Calculated properties

According to DFT-PBEsol, tetragonal MoO6Se (P4/mmm, #123) (at 2.5 GPa) has a volume of 13 Å³/atom. According to LDA+U, Pb4Te3Se (P-43m) has a calculated smallest direct gap of 0.545 eV. At the DFT-PBE level, defect chalcopyrite Ga2HgS4 shows a volume of 24 Å³/atom. Experiment gives it a volume of 22.21 Å³/atom (diffraction). According to DFT-PBE, orthorhombic Na2O3Te (Pma2, #28) (+1.5% uniaxial strain along [100], other dimensions held) has a hole mass (harmonic mean over directions) of 1.797 m_e. At the revPBE level, monoclinic MoS2Se2W (Pm, #6) (-1.5% biaxial strain in the (001) plane) (remark: doubtful) shows a mean electron effective mass of 0.52 m_e. According to DFT-PBEsol, rhombohedral CdO6Sn2Zn (R3, #146) has a formation energy of -1.6 eV/atom. At the HSE06@PBE level, monoclinic ordered Hf0.5Zr0.5Cl4 (P2, #3) (-1.5% biaxial strain in the (001) plane) shows a calculated band gap of 5.2 eV. According to MACE-MPA-0 (machine-learned potential), cubic Li8OSe3 (Pm-3m, #221) (remark: without LO-TO splitting) has a highest zone-center phonon frequency of 479 cm-1. According to DFT (LDA), CSi5 (P3m1) has a formation energy of 0.3 eV/atom. According to revPBE, monoclinic La2LuO6Y (Pm, #6) has a calculated smallest direct gap of 3.706 eV. At the optB88-vdW level, hexagonal N3Nb2Zr (P-62m, #189) (remark: doubtful: it includes the strain energy of another functional's geometry) shows a formation energy of -1.6 eV/atom. According to DFT-r2SCAN, NiCu5 (C2/m) (-2% biaxial strain in the (001) plane) has a density of states within about 0.2 eV of the Fermi level of 0.385 states/eV per atom, an energy relative to the unstrained cell of 10.65 meV/atom and a mean in-plane stress, positive in tension of -7.575 GPa. According to EAM (force field), hexagonal Mg2Ni (+0.5% biaxial strain in the (11-20) plane) (remark: doubtful: it relaxed to a cell whose proportions differ from the given one's by over 8%) has an energy relative to the unstrained cell of 0.230 meV/atom and a mean in-plane stress, positive in tension of 0.370 GPa. According to DFT-PBEsol, cubic ordered Mg0.75Zn0.25O (Pm-3m, #221) (at 20 GPa) has a lowest optical phonon at the zone centre (negative if imaginary) of 196.7 cm⁻¹ and a mean electronic relative permittivity of 3.543. At the DFT-PBE level, monoclinic CdGe2MgO4 (Pm, #6) shows a lattice constant a of 5.751 Å, a lattice constant b of 3.305 Å, a lattice constant c of 7.773 Å, a density of 3.969 g/cm³, a mean distance to the nearest neighbour of 1.953 Å and a β of the conventional cell of 101.6 °. At the DFT-PBEsol level, MnB4 (Immm) (no spin) shows a density of states within about 0.4 eV of the Fermi level of 0.306 states/eV per atom and an energy relative to the ferromagnetic start of 36.33 meV per Mn atom.